According to SCAN, NaNCO [R3m] (under 2.5 GPa) (remark: doubtful: the cell isn't fully relaxed) has a volume of 12.6 Å³/atom. Experimentally, NaNCO (R3m) at ambient pressure has a volume of 13.93 Å³/atom (diffraction).
According to r²SCAN, InTi2B [P63/mmc] has a volume of 16.2 Å³/atom.
At the r²SCAN level, technetium (Tc) [Fm-3m] shows a volume of 14.3 Å³/atom. Experimentally, Tc (P63/mmc) has a volume of 14.30 Å³/atom (diffraction).
At the GGA-PBEsol level, smithsonite (ZnCO3) [R-3c] shows a shear modulus (Hill average) of 55.25 GPa, a Young's modulus (Hill average) of 145.3 GPa, an elastic constant C11 of 257.9 GPa, an elastic constant C12 of 116.6 GPa, an elastic constant C13 of 81.99 GPa and an elastic constant C33 of 156.2 GPa.
According to HSE06@PBE, AlBP2 [R3m] has a calculated band gap of 1.18 eV.
At the DFT-LDA level, ferroelectric sodium nitrite (biaxially strained by +1% in the (010) plane, cell otherwise fixed) shows an energy relative to the unstrained cell of 0.603 meV/atom and a mean in-plane stress, positive in tension of 0.771 GPa.
According to GGA-PBEsol, CuAu-ordered AlGaN2 has an elastic constant C13 of 152.8 GPa, an elastic constant C33 of 275.5 GPa, an elastic constant C44 of 163.2 GPa, a Poisson's ratio (Hill average) of 0.259, a Vickers hardness (empirical estimate) of 16.92 GPa and a longitudinal speed of sound in a polycrystal of 8.524 km/s.
At the PET-OMAD-S (machine-learned potential) level, AgSn [I41/amd] shows a lowest optical phonon at the zone centre (negative if imaginary) of 31.71 cm⁻¹.
According to r²SCAN, rock salt hafnium nitride has a phonon-limited resistivity at 300 K of 15.8 μΩ cm. As measured, it has a resistivity of 33 μΩ cm (rock-salt, bulk, approximate).
According to GGA-PBEsol, TaNbC2 [P-6m2] (remark: without LO-TO splitting) has a top optical phonon of 693 cm-1.
At the GGA-PBEsol level, Sn2GeSi [P-4m2] (+2.4% biaxial strain in the (001) plane) shows an elastic Debye temperature of 282.7 K.
According to GGA-PBE, TiNbC2 [P4/mmm] (1 + 1 superlattice) has a density of states within about 0.4 eV of the Fermi level of 0.321 states/eV per atom, a Drude plasma energy (mean over directions) of 5.825 eV, a Drude plasma energy (in the basal plane) of 5.781 eV, a Drude plasma energy (along c) of 5.913 eV, a resistivity times mean free path, ρλ (mean over directions) of 9.790 10⁻¹⁶ Ω m² and a resistivity times mean free path, ρλ (in the basal plane) of 9.859 10⁻¹⁶ Ω m².